LiCuHgHfO₄ [P2/m]; hybrid DFT (HSE06); volume per atom 13.3 Å3/atom
CuScTi₁₀O₂₂ [C2/m]; r2SCAN+U; volume per atom 11.5 Å3/atom
LiMgMn₂Te₄ [I-4]; DFT (r2SCAN); volume per atom 31.6 Å3/atom
KBiTeS [F-43m]; r2SCAN+rVV10; volume per atom 30.9 Å3/atom
Ag2GeTe2S [Cmc21]; HSE06+D3; volume per atom 26.5 Å3/atom
Sc₅GeNb₁₈S₃₆ [P312]; DFT (r2SCAN); volume per atom 19.1 Å3/atom
NiCd [Cmcm]; DFT (r2SCAN); volume per atom 15.0 Å3/atom [measured: NiCd (Fd-3m): volume 15.41 Å³/atom (293 K, diffraction)]
As₂Te₃ [Pnma]; r2SCAN+rVV10; volume per atom 30.3 Å3/atom [measured: As2Te3 (C2/m): volume 28.45 Å³/atom (diffraction)]
Sr₃Ag₉S₈ [P-3m1]; DFT (r2SCAN); volume per atom 21.7 Å3/atom
Hf15ReC16 [Im-3m]; DFT (r2SCAN); volume per atom 12.3 Å3/atom
ZnBeSnSiN₄ [I-4]; DFT (r2SCAN); volume per atom 10.6 Å3/atom
CsAgF4 [Cmc21]; DFT (r2SCAN); volume per atom 21.4 Å3/atom
HfTaMoPb [C2/m]; DFT (r2SCAN); volume per atom 21.3 Å3/atom
LaScSiS [Cmcm]; DFT (r2SCAN); volume per atom 21.9 Å3/atom
Ba12LaLu22AgO48 [Pm]; DFT (r2SCAN); volume per atom 15.1 Å3/atom
BeZnPo₂ [I-42d]; DFT (r2SCAN); volume per atom 28.3 Å3/atom
BaTh2(CN2)2N2 [R-3m]; DFT (r2SCAN); volume per atom 17.5 Å3/atom
Ca₂LaReO₄(PO₄)₂ [I4₁/amd]; DFT (r2SCAN); volume per atom 13.7 Å3/atom
Hf₃TeSe [I4mm]; DFT (PBEsol); volume per atom 21.9 Å3/atom
ordered BeTe₀.₂₅Se₀.₇₅ [I-42m]; DFT (r2SCAN); volume per atom 18.5 Å3/atom
MgB2O4 [R-3]; DFT (r2SCAN); volume per atom 8.3 Å3/atom
Ba4O(O2)3 [P4mm]; hybrid DFT (HSE06); volume per atom 17.9 Å3/atom
Zr₃GeO₇ [C2/c]; DFT (r2SCAN); volume per atom 13.0 Å3/atom
CsRuIr2As3 [C2]; DFT (r2SCAN); volume per atom 26.3 Å3/atom
Sr₂LaIr₈Ge₆Si₂Bi [P4/mmm]; DFT (r2SCAN); volume per atom 18.4 Å3/atom
Ni12GaB5 [Immm]; DFT (r2SCAN); volume per atom 9.2 Å3/atom
TlAl₃Mo₃O₁₁ [P6₃mc]; DFT (r2SCAN); volume per atom 10.6 Å3/atom
W₂Ni₇Pd [C2/m]; DFT (r2SCAN); volume per atom 11.8 Å3/atom
ordered HfSiTe₀.₅Se₀.₅ [P4mm]; r2SCAN+rVV10; volume per atom 20.2 Å3/atom
spinel CuInSnS₄ [Imma]; DFT (r2SCAN); volume per atom 20.8 Å3/atom
Cs₂ZnSi₄ [Fddd]; DFT (r2SCAN); volume per atom 35.2 Å3/atom
ScMn₂N [P4/nmm]; DFT (r2SCAN); volume per atom 13.0 Å3/atom